| formula | symmetry | system | method | remark | result | experiment |
|---|---|---|---|---|---|---|
| SrCaPb$_2$O$_6$ | Pmc2$_1$ | - | HSE06 | - | lowest zone-center optical phonon frequency (negative if imaginary) 63.58 cm⁻¹ | - |
| Hg$_3$Mg$_3$ZnSe$_7$ | R3 | - | PBEsol | - | B$_0$ 51 GPa | - |
| Na3AgCl3Br | Pm-3m | - | r2SCAN-L | doubtful | hole conductivity effective mass (directional harmonic mean) 0.847 m0 | - |
| CaY$_2$O$_4$ | Fd-3m | - | PBEsol | - | calculated band-gap energy 4.17 eV | - |
| BaIr$_2$Ni | R3m | - | HSEsol | - | density of states within about 0.2 eV of the Fermi energy 0.565 states/eV per atom; mean magnitude of the group velocity on the Fermi surface 1.206 10⁵ m/s | - |
| L12 CrPt$_3$ | - | +0.75% equibiaxial strain in (110) | r2SCAN | - | lowest zone-center optical phonon frequency (negative if imaginary) 115.1 cm⁻¹ | - |
| Ba$_4$LiZn | P4/mmm | - | PET-OMat-S (machine-learned potential) | - | B$_0$ 10 GPa | - |
| HgSbAs | R3m | - | r2SCAN-L | - | density of states within about 0.4 eV of the Fermi energy 0.285 states/eV per atom | - |
| Ta$_2$HfMoP$_4$ | P3m1 | - | r2SCAN+SOC | - | mean atomic volume 15.9 Å3/atom | - |
| TaCu$_2$ | I4/mmm | - | HSEsol | - | mean atomic volume 13.5 Å3/atom | - |
| AlB2-type hafnium diboride | P6/mmm | +0.75% equibiaxial strain in (10-10) | PET-MAD-S 1.6 (machine-learned potential) | without LO-TO splitting | highest optical phonon frequency at Γ 754 cm⁻¹ | - |
| SrCu$_2$F$_6$ | P-31m | in the SrNi$_2$F$_6$ lattice | PET-OMat-S (machine-learned potential) | - | lowest zone-center optical phonon frequency (negative if imaginary) -226.8 cm⁻¹ | - |
| InGaSb$_2$O$_8$ | P-1 | - | PBEsol | doubtful | static k value 13.7 | - |
| NbRhGe | F-43m | uniaxial strain ∥ [110]: +1.5%, transverse dimensions constant | LDA | - | calculated band-gap energy 0.57 eV | - |
| VRhSb | F-43m | - | SCAN | - | density of states within about 0.2 eV of the Fermi energy 0.636 states/eV per atom; mean magnitude of the group velocity on the Fermi surface 2.216 10⁵ m/s; spin polarization near the Fermi level 99.94 %; largest on-site spin moment 1.172 μ_B | - |
| Sc$_4$GaN$_5$ | I4/m | - | PET-OMat-S (machine-learned potential) | - | VRH shear modulus G 126.5 GPa; polycrystalline Young's modulus (Hill) 311.0 GPa; single-crystal elastic constant C11 342.3 GPa; single-crystal elastic constant C12 123.0 GPa; single-crystal elastic constant C13 112.5 GPa; single-crystal elastic constant C33 341.4 GPa | - |
| scandium tantalate | I4$_1$md | - | PBEsol | - | elastic Debye temperature θ$_D$ 545.1 K | - |
| Co4Ti3Ni | Im-3m | - | PBEsol | - | B$_0$ 207 GPa | - |
| RbKAuAs | P2$_1$/m | -0.75% equibiaxial strain in (010) | r2SCAN | - | lowest zone-center optical phonon frequency (negative if imaginary) 42.36 cm⁻¹ | - |
| Tl$_3$TeBr | C2/m | - | PBEsol0 | - | calculated direct gap E$_g$,dir 1.735 eV | - |
| Ti$_7$Cr | Cmmm | - | SevenNet-0 (machine-learned potential) | - | VRH shear modulus G 13.87 GPa; polycrystalline Young's modulus (Hill) 39.90 GPa; ν$_{VRH}$ 0.438; polycrystalline P-wave velocity 5.066 km s⁻¹; transverse elastic wave velocity in the polycrystal 1.683 km s⁻¹; elastic Debye temperature θ$_D$ 224.4 K | - |
| CoSi | Pnma | -0.5% uniaxial strain along [010] | r2SCAN | - | a 5.257 Å; lattice parameter b 2.878 Å; c 5.988 Å; ρ 6.380 g/cc; average distance from each atom to its closest neighbor 2.265 Å; distance from cobalt to the closest atom in its first coordination shell 2.265 Å | unstrained CoSi (FeSi type, P213): density = 6.592 g/cm³ (X-ray) |
| MgNi$_2$P$_2$ | I4/mmm | - | PBEsol | - | ρλ perpendicular to the c-axis 12.58 10⁻¹⁶ Ω m²; ρλ product along [001] 8.746 10⁻¹⁶ Ω m²; ν$_{VRH}$ 0.363; polycrystalline P-wave velocity 6.299 km s⁻¹; transverse elastic wave velocity in the polycrystal 2.917 km s⁻¹; elastic Debye temperature θ$_D$ 415.7 K | - |
| monoclinic arsenic triselenide | - | +0.75% equibiaxial strain in (010) | LDA | - | calculated direct gap E$_g$,dir 1.425 eV | unstrained As2Se3 (phase not stated): smallest direct gap = 2.2 eV (single crystal, optical absorption and photoconduction) |
| Ir5Al4Ge | P4/mmm | -2% uniaxial strain along [110] | r2SCAN | - | calculated band-gap energy 0.00 eV | - |
| NiAs-type PtPb | - | - | LDA | - | mean atomic volume 21.4 Å3/atom | volume = 21.49 Å³/atom (diffraction) |
| Ba$_2$SrNa | Cmmm | - | r2SCAN | - | electron-phonon resistivity at 300 K 49.6 micro-ohm cm | - |
| ZrSi3C4 | P-4m2 | - | HSE06 | - | calculated direct gap E$_g$,dir 1.773 eV | - |
| tungsten pentafluoride | C2/c | +1.2% equibiaxial strain in (001) | r2SCAN+rVV10 | - | mean atomic volume 13.5 Å3/atom | - |
| Sr$_4$MgZnAl$_2$In$_4$ | P1 | - | LDA | - | mean atomic volume 26.0 Å3/atom | - |
| Co$_4$ZrTaSi$_4$ | Cmmm | +1.6% equibiaxial strain in (001) | rev-vdW-DF2 | - | calculated band-gap energy 0.00 eV | - |
| CsZnSb | R3m | - | PBEsol | - | single-crystal elastic constant C13 3.52 GPa; single-crystal elastic constant C33 40.82 GPa; single-crystal elastic constant C44 1.26 GPa; ν$_{VRH}$ 0.339 | - |